Computed values

Calculations on BaS2 (barium disulfide) [C2/c] with r2SCAN+rVV10 yield a volume of 29.2 Å³/atom. Experimentally, it has a volume of 29.04 Å³/atom (diffraction). With HSE06 with spin-orbit coupling, we obtain for SrBiO2I [I4mm] an overall share of the conduction edge's spins on one axis in HSE06 of 50 %, an excess of the least direct gap over the band gap with spin-orbit coupling in HSE06 of 0.07 eV and a valley splitting of the valence edge in HSE06 of 0.000 meV. With DFT (r2SCAN), we obtain for NaY3SiS7 [P63] a calculated Kane energy of the transition across the least direct gap of 0.02 eV. Calculations on CuZn2GaS4 [I-4] (temperature: 300, bands: hse06, carriers: holes, doping: 19) with derived from HSE06 and from r2SCAN's bands fitted to HSE06's (with spin-orbit coupling) yield a calculated band gap with spin-orbit coupling of 2.46 eV. With DFT (r2SCAN), we obtain for B3AsSe6 [P31m] a volume of 21.6 Å³/atom. Calculations on In3O3(BO3) [R3] with DFT (r2SCAN) yield a density of 6.25 g/cm³, an energy above competing phases of 273 meV/atom and a cohesive energy of 4.84 eV/atom. With DFT (r2SCAN), we obtain for LuAuSi [P-6m2] a density of 11.57 g/cm³, an energy above competing phases of -20 meV/atom, a cohesive energy of 4.94 eV/atom and a states at Fermi level of 0.15 per eV per atom. Calculations on CsHgCl3 [Pmm2] with r2SCAN+rVV10 yield a change of the mean refractive index with pressure of 43.93 10⁻³ per GPa, a largest stress-optic coefficient of 46.7 per TPa, a largest acousto-optic figure of merit for longitudinal sound of 108.18 10⁻¹⁵ s³/kg and a largest Brillouin figure n⁷p²/ρv of 1044.3 10⁻⁹ m² s/kg. Calculations on CaIrO3-type magnesium metagermanate with DFT (r2SCAN) yield a magnetic moment of 0.00 μB/atom. Calculations on SnO2 (tin dioxide) [C2/m] (temperature: 300) with Boltzmann equation in PET-MAD, on a structure that the potential relaxed and DFT didn't yield a mean lattice thermal conductivity at 300 K by the Boltzmann equation in a learned potential of 27.70 W/(m K), a lattice thermal conductivity in its best direction at 300 K by the Boltzmann equation in a learned potential of 46.35 W/(m K), a lattice thermal conductivity in its worst direction at 300 K by the Boltzmann equation in a learned potential of 15.04 W/(m K), a ratio of the best direction's lattice thermal conductivity to the worst's at 300 K by the Boltzmann equation in a learned potential of 3.08, a mean lattice thermal conductivity with one isotope of each element at 300 K by the Boltzmann equation in a learned potential of 28.87 W/(m K) and a mean width of the phonons, as a share of their frequency, at 300 K by the Boltzmann equation in a learned potential of 0.7 %. As measured, SnO2 (P42/mnm) has a thermal conductivity of 0.302 W/(cm K), or 30.2 W/(m K) (ceramic, 310.5 K, 98 wt% SnO2, bulk density 6.56 g/cm3). With DFT (LDA), we obtain for Hf2HgB2Te [P3m1] a volume of 15.7 Å³/atom. Calculations on hexagonal antiperovskite Ba3BiN with hybrid DFT (HSE06) yield a calculated least direct gap of 1.41 eV. Calculations on MoO3·2H2O [C2/m] with r2SCAN+rVV10 yield a formation energy of -1.46 eV/atom. As measured, H2MoO4(H2O) (P21/c) has a formation enthalpy of -1360 kJ/mol, or -1.41 eV/atom (298 K, yellow form). With hybrid DFT (HSE06), we obtain for InOBr (indium oxybromide) [Pmmn] a calculated band gap of 3.26 eV. Calculations on fluorite-type titanium hydride with DFT-PBEsol yield a phonon-limited resistivity at 300 K along the best direction of 67.86 μΩ cm, a ratio of the highest to the lowest resistivity by direction of 1.00, a phonon-limited resistivity at 77 K by Ziman's formula of 11.91 μΩ cm, a rise of the phonon-limited resistivity with temperature at 300 K of 0.37 % per K, a Drude lifetime of the electrons at 300 K of 8.2 fs and a plasma energy in PBEsol of 2.96 eV. Calculations on Lu2IrH3I2 [Cm] with r2SCAN+D3 yield a volume of 20.0 Å³/atom.